DFT results

| Compound | Space group | System | experiment | Functional | Remark | Result |
|---|---|---|---|---|---|---|
| purple plague (AuAl2) | Fm-3m | +2.4% (001) biaxial strain | unstrained AuAl2 (Fm-3m): volume 18.00 Å³/atom (diffraction) | EAM (force field) | - | mean atomic volume 19.8 Å3/atom |
| Ta3Nb2W | Cmmm | - | - | DFT-PBEsol | - | K_0 214 GPa |
| tetracobalt nitride (Co4N) | Pm-3m | uniaxially strained by +2% along [111] | - | DFT-r2SCAN | - | net spin moment 1.35 μB per atom |
| Mg2HfZn3 | P4/mmm | - | - | MS2 | doubtful: it includes the strain energy of another functional's geometry | formation energy from the elements -0.12 eV atom⁻¹ |
| CaZn2GaAl | F222 | - | - | r2SCAN+D3(BJ) | - | electronic density of states near the Fermi level (within about 0.4 eV) 0.314 states/eV per atom |
| NiAl5 | I4/mcm | - | - | WC | doubtful: it includes the strain energy of another functional's geometry | formation energy from the elements -0.26 eV atom⁻¹ |
| delafossite YCuO2 | R-3m | - | - | RPA@r2SCAN | - | formation energy from the elements -2.66 eV atom⁻¹ |
| Mg3PI3 | Pm | - | - | DFT-r2SCAN | doubtful | hole effective mass (harmonic mean over directions) 0.699 m_e |
| MgCd2Zn3Se6 | P3m1 | - | - | r2SCAN+D3(BJ)-ATM | - | ε_∞ (isotropic average) 6.081; directionally averaged long-wavelength refractive index 2.466 |
| VWRhAg | Pmmm | - | - | mBEEF | - | electronic density of states near the Fermi level (within about 0.2 eV) 0.668 states/eV per atom; mean magnitude of the group velocity on the Fermi surface 4.075 10⁵ m/s |
| cadmium cyanamide (CdCN2) | I-42d | -0.75% (100) biaxial strain | - | HISS | - | calculated E_gap 4.49 eV |
| Cd4Zn2SeS3Te2 | C2 | - | - | DFT-HSE06 | - | formation energy from the elements -0.71 eV atom⁻¹ |
| NaIrSe2 | R3m | - | - | DFT-PBEsol | doubtful | total (electronic + ionic) dielectric constant 16.4 |
| ZrCu5 | F-43m | - | - | DFT-HSE06 | doubtful: it includes the strain energy of another functional's geometry | formation energy from the elements -0.10 eV atom⁻¹ |
| Mg3ZnS2Te2 | R3m | - | - | DFT-HSE06 | - | calculated min. direct gap 2.303 eV |
| In6P4SbAs | Cm | -3% (010) biaxial strain | - | DFT-PBEsol | - | mean atomic volume 26.3 Å3/atom |